DFT results

We ran r2SCAN+rVV10 on the (101) face of Be2GeTe4 [P-42c] and found that its surface energy is 0.55 J m⁻². We ran DFT-r2SCAN on Mg2S2Br3 [P-1] and found that its cell volume per atom is 29.1 Å³/atom. When Gd3Be4ScAl4O16 [Pm] is calculated with DFT-HSE06, the computed band gap is 6.25 eV. We ran DFT-r2SCAN on Y2HfN2 [P-3m1] and found that its theoretical density is 7.65 g/cm³, its cohesive energy (E_coh) is 6.32 eV atom⁻¹ and its electronic density of states at the Fermi level N(EF) is 0.359 per eV per atom. We ran DFT-r2SCAN on Sc5TlS6 [P-3m1] and found that its theoretical density is 4.33 g/cm³, its cohesive energy (E_coh) is 5.27 eV atom⁻¹ and its electronic density of states at the Fermi level N(EF) is 0.407 per eV per atom. When AlPtSi [P4/nmm] is calculated with DFT-r2SCAN, the net magnetic moment μ is 0.00 μ_B/atom. When K4Cu2Te2S [C2/c] is calculated with DFT-r2SCAN, the computed direct gap Eg^dir is 2.50 eV. When calcium titanate-type Al2MgO4 is calculated with HSE06, of the electrons alone, at long wavelengths, the Δn is 0.024 and the n is 1.753. As measured, Al2MgO4 (spinel, Fd-3m) has a refractive index of 1.718 (isotropic). We ran DFT-HSE06 on WSc2O6 [P-31m] and found that its computed band gap is 3.82 eV. When Pt2Br3F5 [P2/c] is calculated with rev-vdW-DF2, the formation energy from the elements is -0.95 eV atom⁻¹. We ran DFT-PBEsol on Be2Al3As3Te2 [Imm2] and found that its formation energy from the elements is -0.37 eV atom⁻¹. When IrLiO4 [Cmmm] is calculated with DFT-r2SCAN, the formation energy from the elements is -0.98 eV atom⁻¹. We ran DFT-r2SCAN on interstitial H (H_i) in Al2Fe5Ti [P4/mmm] and found that its binding energy of a single interstitial H atom is -0.16 eV, its change in cell volume induced by one extra hydrogen atom is 3.5 Å^3, its H-induced change in net cell magnetic moment (one atom added) is 1 μ_B and its net moment loss −ΔM on addition of one H atom is -1.00 μ_B. When the (110) face of TcTi5O12 [P-42_1m] is calculated with DFT-r2SCAN, the ionisation energy is 5.83 eV. When CuScTi11O24 [P21/m] is calculated with r2SCAN+U, the theoretical density is 3.98 g/cm³. When EuHf3N5 [Cmcm] is calculated with DFT-r2SCAN, the cell volume per atom is 12.8 Å³/atom. When a neutral Pd vacancy defect (VPd) in Pd2Mo [Immm] is calculated with r2SCAN with the RPA's correction, the RPA-corrected palladium vacancy formation energy is 2.57 eV. We ran DFT-HSE06 on V7AuNa24Cl48 [C2/m] and found that its computed band gap is 2.04 eV. When VO2F·H2O [P2_1] is calculated with r2SCAN+rVV10, the formation energy from the elements is -1.99 eV atom⁻¹. We ran DFT-r2SCAN on CsBa2Au3 [Cmcm] and found that its cell volume per atom is 35.7 Å³/atom. We ran r2SCAN+U on FeAsO3 [P21/c] and found that its computed direct gap Eg^dir is 2.37 eV. We ran r2SCAN+U+rVV10 on CuN2O6 [Pmc2_1] and found that its cell volume per atom is 13.4 Å³/atom. Experiment gives CuN2O6 (Pmn21) a volume of 12.92 Å³/atom (diffraction). When Ba3(BO3)P [P63/mmc] is calculated with DFT-r2SCAN, the net magnetic moment μ is 0.00 μ_B/atom. When the (100) face of perovskite InLaO3 is calculated with DFT-r2SCAN, the r2SCAN E_ads(H2, molecular) is -0.13 eV.